Calculated properties

When Y6AlN7 in C2/m is calculated with SevenNet-0 (machine-learned potential), the ΔE$_f$ is -1.56 eV per atom. When PtFe in R$\bar{3}$m is calculated with PET-OMat-S (machine-learned potential), the ΔE$_f$ is -0.14 eV per atom. As measured, PtFe (P4/mmm) has a formation enthalpy of -46 kJ/mol, or -0.2384 eV/atom (high-temperature direct synthesis calorimetry).